{"formula": "HfZrSnO6", "sg": "P3m1", "case": "at 5 GPa", "xc": "GGA-PBE", "a [Å]": 3.554, "cell parameter along the c axis [Å]": 8.988, "ρ [g/cc]": 8.183, "average nearest-neighbor distance [Å]": 2.187, "d_min(O–first shell) [Å]": 2.180, "longest center-to-vertex distance in the O coordination polyhedron [Å]": 2.566}
{"formula": "Cr2VTe4", "sg": "C2/m", "case": "-3% biaxial strain in the (001) plane", "xc": "LDA", "net magnetic moment μ [μB/atom]": 1.01}
{"formula": "Na2CO3 (sodium carbonate)", "sg": "P6_3/mmc", "case": "+4.5% biaxial strain in the (0001) plane", "xc": "PET-OMAD-S (machine-learned potential)", "volume per atom [Å³ per atom]": 12.8, "experiment": "unstrained Na2CO3 (C2/m): volume = 11.56 Å³/atom (295 K, diffraction)"}
{"formula": "NiAs-type aluminum phosphide", "case": "-0.5% biaxial strain in the (0001) plane", "xc": "GGA-PBE", "minimum optical phonon frequency ω_min at the Γ point (imaginary modes negative) [cm⁻¹]": 188.3}